Simulation summary

compound	symmetry	theory	remark	isotropic shear modulus [GPa]	isotropic Young's modulus [GPa]	isotropic Poisson's ratio	elastic constant C11 [GPa]	elastic constant C12 [GPa]	elastic constant C13 [GPa]	measured
BaV<sub>2</sub>O<sub>6</sub>·H<sub>2</sub>O	P2<sub>1</sub>2<sub>1</sub>2<sub>1</sub>, No. 19	B3LYP	it relaxed far from the starting structure	14.5	34.5	0.191	52.0	14.6	10.2	-
half-Heusler ZrNiSn	F-43m	r2SCAN+D4	-	82.3	205	0.245	262	70.4	70.4	shear modulus 85 GPa (half-Heusler, isotropic polycrystal, printed as c44, RUS), Young's modulus 241.1 GPa (half-Heusler, polycrystal, nanoindentation), Poisson's ratio 0.249 (half-Heusler, polycrystal, hot-pressed)
NaCl-type lithium iodide	-	vdW-DF-cx	-	15.4	37.7	0.222	43.5	12.1	12.1	shear modulus 10.89 GPa (NaCl structure, polycrystal, 298 K, Voigt-Reuss-Hill average of single-crystal constants, from single-crystal elastic constants), Young's modulus 27.45 GPa (NaCl structure, polycrystal, 298 K, Voigt-Reuss-Hill average of single-crystal constants, from single-crystal elastic constants), Poisson's ratio 0.261 (rock salt, single crystal, 295 K, Hill average of single-crystal constants, ultrasonic pulse), C11 28.5 GPa (300 K), C12 14.21 GPa (NaCl type, single crystal, 295 K)
CsCl-type thallium bromide	-	optB86b-vdW	-	11.3	29.4	0.307	42.4	16.9	16.9	shear modulus 8.79 GPa (CsCl type, single crystal, 300 K, Hill average of single-crystal constants, ultrasonic pulse), Young's modulus 24 GPa, Poisson's ratio 0.324 (CsCl type, single crystal, 293 K, Hill average of single-crystal constants, ultrasonic pulse), C11 37.6 GPa (cubic, single crystal, 298 K), C12 15 GPa (CsCl type)
NaCl-type strontium telluride	-	DFT (LDA)	-	23.7	59.1	0.249	96.4	10.6	10.6	-
Ti2GaN	P63/mmc	r2SCAN0	-	134	325	0.214	372	92.0	110	-
C15 Cr<sub>2</sub>Nb	Fd-3m, No. 227	DFT-PBE	-	63.5	174	0.373	303	191	191	shear modulus 81.7 GPa (experiment quoted from Thoma et al. 1997), Young's modulus 220 GPa (Laves), Poisson's ratio 0.34 (experiment quoted from Chu et al. 1995)
CaB<sub>6</sub> (calcium hexaboride)	Pm-3m, No. 221	r2SCANh	-	94.0	235	0.250	461	4.6	4.6	Young's modulus 451 GPa (298 K)
Rh (rhodium)	-	B3LYP	-	139	352	0.264	401	173	173	shear modulus 147 GPa (fcc, 298 K, annealed), Young's modulus 372 GPa (fcc), Poisson's ratio 0.26 (fcc, 298 K, annealed), C11 413 GPa (single crystal), C12 194 GPa (single crystal)
tausonite (strontium titanate)	-	r2SCAN+D4	-	124	307	0.233	359	108	108	shear modulus 117 GPa (perovskite, isotropic aggregate), Young's modulus 285 GPa, Poisson's ratio 0.23, C11 318.1 GPa (single crystal, 293 K, ultrasonic), C12 102 GPa (single crystal)
IrNb	P4/mmm, No. 123	optB88-vdW	-	104	275	0.324	432	142	192	Young's modulus 268 GPa (L1_0)
InTi<sub>2</sub>C MAX phase	-	MS2	-	108	258	0.196	310	71.5	60.9	-
Ta2AlC MAX phase	P63/mmc	vdW-DF-cx	-	128	318	0.240	353	122	135	shear modulus 121 GPa (polycrystal, experiment), Young's modulus 292 GPa (211 MAX phase), Poisson's ratio 0.2 (211 MAX phase)
HoVO4	I41/amd	BLYP	-	50.3	133	0.322	223	42.2	80.2	C11 246.4 GPa
chalcopyrite zinc germanium arsenide	-	DFT (LDA)	-	42.9	108	0.256	112	54.3	54.3	-
cubic perovskite strontium germanate	-	rVV10	-	113	273	0.204	270	94.8	94.8	-